{"formula": "amorphous Fe59P23Si18", "xc": "DFT-r2SCAN", "remark": "a learned potential made the glass", "elastic modulus (E) [GPa]": 146.200}
{"formula": "NaW2O5(AsO4)", "sg": "P212121", "case": "Nb on W's site, site 4a at 0.11 0.11 0.65, in the growth that favours it most", "xc": "r²SCAN with HSE06 band edges", "formation energy in the +2 charge state with the Fermi level at the valence band maximum [eV]": -0.70, "formation energy in the -1 charge state with the Fermi level at the valence band maximum [eV]": 2.80}
{"formula": "Al2FeRu", "sg": "I4/mmm, #139", "xc": "DFT-r2SCAN", "theoretical energy band gap [eV]": 0.0}
{"formula": "melilite-type Ba2Ge2O7Zn", "case": "barium-site lanthanum, in the growth limit that most favours this defect", "xc": "r²SCAN with HSE06 band edges", "defect formation energy at mid-gap [eV]": -0.56}
{"formula": "cubic F10KY3", "case": "yttrium-site hafnium, in the growth limit that most favours this defect", "xc": "r²SCAN with HSE06 band edges", "formation energy in the 0 charge state with the Fermi level at the valence band maximum [eV]": 1.11}
{"formula": "Ag2AsS4Sr", "sg": "I222, #23", "xc": "DFT-r2SCAN", "magnetic moment per atom [μB per atom]": 0.0}
{"formula": "MnZr3", "sg": "Cmcm, #63", "xc": "r²SCAN with spin–orbit coupling", "μ_orb of Mn (spins ∥ a) [Bohr magnetons]": -0.004, "μ_orb of Mn (spins ∥ b) [Bohr magnetons]": -0.003}
{"formula": "In5Ti6Zn", "sg": "Cmmm, #65", "xc": "DFT-r2SCAN", "paramagnetic Curie temperature θ_p [K]": 86, "spin wave stiffness parameter D_sw [meV Å²]": 1440, "exchange stiffness A [pJ/m]": 3.7}
{"formula": "AgLa7Mn8O23", "sg": "Pm, #6", "xc": "r²SCAN+U", "mean Ag Bader volume [Å3]": 19.1, "mean La Bader volume [Å3]": 17.5, "mean Mn Bader volume [Å3]": 8.0, "mean O Bader volume [Å3]": 11.9}
{"formula": "hexagonal La2O3", "sg": "P-3m1", "case": "Ti on La's site, in the growth that favours it most", "xc": "r²SCAN with HSE06 band edges", "formation energy in the +1 charge state with the Fermi level at the valence band maximum [eV]": -2.68, "formation energy in the 0 charge state with the Fermi level at the valence band maximum [eV]": 1.62}
{"formula": "gamma-CuTi-type AgTi", "measured": "formation enthalpy = -3.199 kJ/mol (powder, direct synthesis calorimetry)", "xc": "PBE0", "E_form [eV per atom]": 0.0}
{"formula": "In2IrMg4Pd", "sg": "P-6m2, #187", "xc": "DFT-r2SCAN", "iridium electric field gradient (V_zz) [×10²¹ V/m²]": -2.30, "asymmetry parameter of the electric field gradient at Ir": 0.00, "magnitude of the Ir quadrupole coupling constant [MHz]": 45.4, "maximum iridium nuclear quadrupole resonance (NQR) frequency [MHz]": 22.7}